Ga5AlN3P3 in P3m1, no. 156 by r2SCAN0 -> calculated energy gap between occupied and unoccupied states 0.000 eV
CdCl2 (cadmium(II) chloride) in C2/m, no. 12, Ga_Cd defect, 1 out of 12 by vdW-DF-cx -> total spin moment per cell 1 Bohr magnetons, largest local magnetic moment (spin contribution) 0.425 Bohr magnetons
GaAlO3 in R32, no. 155, Al_Ga⁰ defect, 40-atom host supercell by PBE -> calculated largest gap near EF 4.143 eV, calculated energy gap between occupied and unoccupied states 4.143 eV [experiment: GaAlO3 (alloy, R-3c): band gap 6.45 eV (film, XPS energy-loss onset)]
CdZnNBr in R3m, no. 160, (11-20) face, 3.5 Å thick film by revPBE+D3(BJ) -> surface formation energy 0.94 J m⁻²
SiH in P-3m1, no. 164, nanosheet, 1L by r2SCAN+D3(BJ) -> energy of cleavage 0.16 J m⁻²
AgAl3 in R-3m, no. 166, (010) face, 5.8 Å thick film by PBEsol -> surface formation energy 1.06 J m⁻²
hexagonal LiZnSb in P63mc, (10-10) surface, 15.5 Å film by HSE06@PBE -> electron affinity χ 3.71 eV
manganese aluminum oxide spinel, V_Mn⁰ defect, 28-atom supercell, elemental reference states by r2SCAN (remark: doubtful) -> defect formation energy 5.51 eV
Ni2InSb in Pmn21, no. 31, (100) face, 3.8 Å thick film by r2SCAN (remark: doubtful: it includes the strain energy of another functional's geometry) -> surface formation energy 0.95 J m⁻²
TiCrSe2 in P-3m1, no. 164, (10-10) face, 6.4 Å thick film by PBE -> surface formation energy 0.43 J m⁻²
ZrHf2GeO8 in Pmm2, no. 25 by PBEsol -> formation energy -2.98 eV/atom
InAlN2 in I-42d, (110) surface, 9.9 Å film by LDA -> electron affinity χ 4.50 eV
ilmenite-type manganese metastannate by PBE -> lattice constant a 5.419 Å, cell length c 14.65 Å [experiment: a = 5.359, c = 14.505 Å (diffraction)]
Ag4GeCS6 in Cm, no. 8 by PBE (remark: doubtful: the cell and its end members may not have kept one structure) -> enthalpy of mixing ΔH_mix from the Cmc21 end members Ag2GeS3 and Ag2CS3 30.51 meV/atom
wurtzite aluminium phosphide in P63mc, no. 186, (10-10) face, 6.7 Å thick film by optB88-vdW -> ionisation energy 5.97 eV
Zr8C3N5 in Cmm2, Nb substituting for Zr (site 2 of 4), 12.5% Nb by PBEsol -> average DOS within approximately ±0.4 eV of the Fermi level 0.281 states/eV per atom
3R-MoS2 in R3m, sheet, 3 layers by PBE+D3(BJ) -> energy of cleavage 0.55 J m⁻²
Cd3SeTe2 in Imm2, no. 44, (010) face, 6.7 Å thick film by PBEsol -> calculated band gap 1.47 eV
SnP (tin monophosphide) in P-3m1, no. 164, (11-20) face, 6.2 Å thick film by MACE-MPA-0 (machine-learned potential) -> surface formation energy 0.38 J m⁻²
Sc2GaAlO6 in R3, no. 146, Ga_Sc⁰ defect (site 1 of 2), 40-atom host supercell by PBE -> calculated largest gap near EF 4.060 eV, calculated energy gap between occupied and unoccupied states 4.060 eV
CdZnSeTe in P3m1, no. 156 by PBE -> lattice constant a 4.363 Å, cell length c 14.42 Å
wurtzite AlAs in P63mc, (10-10) surface, 3.5 Å film by PBE -> surface formation energy 0.52 J m⁻²
In2Al2S5O in C2, no. 5, (100) face, 13.6 Å thick film by PBE -> electron affinity χ 4.80 eV
Mg2Zn2SSe3 in P3m1, no. 156, P_S defect, 1 out of 4 by PBEsol+D3(BJ) (remark: doubtful: it includes the strain energy of another functional's geometry) -> substitution energy E_sub 3.46 eV